Computed values

formula & space group & system & method & remark & result & experimental value \\
\hline
tetragonal GeSb$_{2}$Se$_{2}$Te$_{2}$ & I$\bar{4}$m2, tetragonal & - & r2SCAN & - & volume per atom 28.5 Å³/atom & - \\
cubic indium metal & Pm$\bar{3}$m, cubic & - & MACE-MPA-0 (machine-learned potential) & - & volume per atom 29.3 Å³/atom & In (I4/mmm): volume = 25.49 Å³/atom (diffraction) \\
rhombohedral Au-Pd compound AuPd$_{3}$ & R$\bar{3}$m, rhombohedral & - & PBE & - & calculated bandgap 0.00 eV & - \\
cubic lithium gallium aluminum germanide Li$_{2}$GaAlGe$_{2}$ & F$\bar{4}$3m, cubic & - & PET-OMat-S (machine-learned potential) & - & enthalpy of formation -0.29 eV per atom & - \\
cubic Sr-Tl compound SrTl & Pm$\bar{3}$m, cubic & -1.2% isotropic strain within the (001) plane & PBE & - & lowest zone-center optical phonon frequency (negative if imaginary) 87.90 cm^-1 & - \\
tetragonal lead aluminum hafnium oxide PbAl$_{2}$HfO$_{6}$ & P4/mmm, tetragonal & - & MACE-MPA-0+D3(BJ) (machine-learned potential) & - & enthalpy of formation -2.72 eV per atom & - \\
trigonal silver zinc titanium oxide Ag$_{2}$ZnTiO$_{4}$ & P$\bar{3}$m1, trigonal & - & PBEsol & - & net spin moment 0.07 Bohr magnetons per atom & - \\
PtSSe & - & sheet, -3% biaxial strain in its plane & PBEsol & - & ionization potential 5.80 eV & - \\
tetragonal potassium silver oxide KAgO & I4/mmm, tetragonal & - & HSEsol & - & calculated bandgap 2.90 eV & - \\
orthorhombic indium aluminum antimonide InAl$_{3}$Sb$_{4}$ & Pmm2, orthorhombic & - & PBE & - & lattice constant a 4.482 angstrom; cell length b 8.956 angstrom; lattice parameter c 6.309 angstrom; ρ 4.477 g/cm3; mean nearest-neighbor separation 2.716 angstrom; minimum distance from In to its nearest neighbors 2.833 angstrom & - \\
tetragonal barium lanthanum nickel oxide BaLaNi$_{2}$O$_{6}$ & P4/mmm, tetragonal & - & PBEsol & - & electronic DOS in a window of about ±0.2 eV centered on the Fermi energy 0.799 states/eV per atom & - \\
In5Ga3P8 & C2 & - & PBE & doubtful: it includes the strain energy of another functional's geometry & enthalpy of formation -0.07 eV per atom & - \\
trigonal TaCrCN & P3m1, trigonal & - & r2SCAN & - & calculated bandgap 0.00 eV & - \\
ScGaB2N4 & Amm2 & - & LDA & - & volume per atom 8.8 Å³/atom & - \\
orthorhombic cesium potassium chloride CsKCl$_{2}$ & Cmcm, orthorhombic & - & PBEsol & - & electron band mass 0.43 m₀ & - \\
B1 aluminium nitride & - & - & LDA & without LO-TO splitting & maximum zone-center phonon frequency (no LO-TO splitting) 476 cm^-1 & AlN (F-43m): highest zone-centre phonon = 646 cm⁻¹ (film, infrared spectroscopic ellipsometry) \\